DFT results

| Crystal | Space group | System | Functional | Remark | Volume per atom [Å³ per atom] | lab value |
|---|---|---|---|---|---|---|
| cubic GeTe | Fm-3m | - | CHGNet 0.3.0 (machine-learned potential) | - | 27.2 | volume 27.27 Å³/atom (diffraction) |
| Fe3Ru3Lu2Si4 | P2/m | - | PET-OMat-S (machine-learned potential) | - | 14.8 | - |
| NbTi2N3 | C2/m | under biaxial strain of -2% in the (001) plane | DFT-PBEsol | - | 9.5 | - |
| CuCeSrO4 | I4mm | - | SevenNet-l3i5 (machine-learned potential) | - | 13.4 | - |
| AuAsO2 | R-3m | - | DFT-PBE | - | 14.8 | - |
| La2GeSiO7 | Cm | - | DFT-r2SCAN | - | 15.3 | - |
| CuCo | P6_3/mmc | under uniaxial strain of +0.8% in the [1-100] direction | MEAM (force field) | - | 11.6 | - |
| VInSr2S6 | Pmm2 | - | DFT-PBEsol | - | 23.9 | - |
| AlGaIn2As4 | R3m | under uniaxial strain of -0.75% in the [0001] direction | PBEsol+D3 | - | 25.2 | - |
| Al2O3 | R3m | under uniaxial strain of -1.2% in the [0001] direction | DFT-PBEsol | - | 9.0 | unstrained Al2O3 (R-3c): volume 8.47 Å³/atom (diffraction) |
| AlIn2SbAs2 | I-4m2 | under biaxial strain of -1% in the (001) plane | DFT-PBE | - | 29.2 | - |
| BiInGa2O6 | R3 | - | PBE+D3 | - | 12.4 | - |
| SnSi3O8 | R3m | under an applied pressure of 2.5 GPa | rigid-ion Morse (force field) | - | 19.2 | - |
| HfZrN2 | P-6m2 | - | r2SCAN+rVV10 | - | 11.7 | - |
| Hg8S5Se3 | P3m1 | under uniaxial strain of +0.8% in the [0001] direction | PET-OMAD-S (machine-learned potential) | - | 26.7 | - |
| MnCdAsCl | R3m | under biaxial strain of -2% in the (10-10) plane | PET-OMat-S (machine-learned potential) | not the ground state | 27.3 | - |
| SnSi3CGe3 | Amm2 | - | DFT-PBEsol | - | 18.4 | - |
| ZnCl2 | Pnnm | - | PET-MAD-S 1.6 (machine-learned potential) | - | 20.9 | ZnCl2 (P21/c): volume 25.10 Å³/atom (diffraction) |
| AlCuRuW | Pmmm | - | DFT-PBE | - | 14.2 | - |
| GaAl2P3 | I-4m2 | +1% biaxial strain in the (100) plane | GFN1-xTB (tight binding) | - | 22.1 | - |
| PdLi3 | I4/mmm | - | DFT-PBEsol | - | 14.2 | PdLi3 (Fm-3m): volume 14.80 Å³/atom (diffraction) |
| zinc-blende BAs | - | - | r2SCAN+D3(BJ)-ATM | - | 13.6 | volume 13.63 Å³/atom (diffraction) |
| Re2Nb2Se7Te | Pm | under biaxial strain of -3% in the (001) plane | PBE+D3(BJ) | - | 19.8 | - |
| Sn5Ge7 | C2 | - | MACE-MPA-0 (machine-learned potential) | - | 25.7 | - |
| GaIn2N3 | Cm | - | MACE-MPA-0 (machine-learned potential) | - | 14.5 | - |
| sylvanite AgAuTe4 | - | under biaxial strain of -4.5% in the (100) plane | DFT-r2SCAN | - | 27.6 | unstrained AgAuTe4 (P2/c): volume 27.81 Å³/atom (diffraction) |
| WO3 | P4/nmm | - | LAK | - | 14.2 | volume 13.83 Å³/atom (diffraction) |
| Al10MoW | P312 | under uniaxial strain of -0.5% in the [1-100] direction | DFT-PBE | - | 15.4 | - |
| HfNbVWO8 | Pmmm | - | DFT-PBEsol | - | 11.4 | - |
| AuIn8Sb | C222 | - | SevenNet-l3i5 (machine-learned potential) | - | 27.5 | - |
| CoFe | P-6m2 | +1% uniaxial strain along [0001] | MEAM (force field) | - | 11.5 | unstrained CoFe (Pm-3m): volume 11.66 Å³/atom (diffraction) |
| double perovskite La2CrFeO6 | R-3 | - | MACE-MPA-0+D3(BJ) (machine-learned potential) | - | 12.2 | - |